First-principles data

| Crystal | Space group | Case | Theory | Volume [Å³/atom] | experimental value |
|---|---|---|---|---|---|
| strontium yttrium antimonide Sr3Y2Sb4 | P1 | - | r2SCAN+rVV10 | 33 | - |
| yttrium platinum oxide Y2PtO5 | Pbam | - | r2SCAN+rVV10 | 11 | - |
| Mn5Ir3 | Pbam | - | r2SCAN meta-GGA | 14 | - |
| As3CaFe2PSr | Pm | - | r2SCAN meta-GGA | 21 | - |
| Ta5B3 | I4/mcm | - | r2SCAN meta-GGA | 13 | - |
| zinc tungsten oxide Zn3WO6 | P63/mcm | - | r2SCAN meta-GGA | 11 | - |
| FeHf2ZrN5 | C2/m | - | r2SCAN meta-GGA | 12 | - |
| Fe3Co2 intermetallic | R-3m | - | r2SCAN meta-GGA | 11 | - |
| BaPd2Si2 | C2/c | no spin | r2SCAN meta-GGA | 22 | - |
| FeO4RbSi | Pna21 | - | r2SCAN+U | 16 | - |
| Ag3GaO5Si | Pna21 | - | r2SCAN meta-GGA | 14 | - |
| spinel CoCr2O4 | Fd-3m | - | r2SCAN+U | 10 | volume = 10.34 Å³/atom (diffraction) |
| cesium titanium fluoride CsTiF5 | Pnma | - | r2SCAN+rVV10 | 17 | - |
| nickeline (AsNi) | - | - | r2SCAN meta-GGA | 14 | volume = 14.07 Å³/atom (diffraction) |
| titanium vanadium nitride Ti5V2N8 | C2/m | - | r2SCAN-L | 10 | - |
| LaSbTe3 | Pnma | - | r2SCAN+rVV10 | 34 | - |
| O5SiSn3 | C2 | - | r2SCAN+rVV10 | 16 | - |
| lanthanum copper oxide La3CuO5 | C2/m | - | r2SCAN meta-GGA | 17 | - |
| Co4Pd4Zn intermetallic | I4/mmm | - | r2SCAN meta-GGA | 13 | - |
| lanthanum rhodium selenide La2RhSe | R-3m | - | r2SCAN meta-GGA | 28 | - |
| scandium niobium selenide ScNbSe4 | P1 | - | r2SCAN+rVV10 | 24 | - |
| AlGe2MoN5 | Cmc21 | - | r2SCAN meta-GGA | 11 | - |
| scandium vanadium nitride ScVN2 | I41/amd | - | GGA-PBEsol | 10 | - |
| magnesium aluminum selenide MgAl2Se4 | Pm | - | r2SCAN+rVV10 | 25 | - |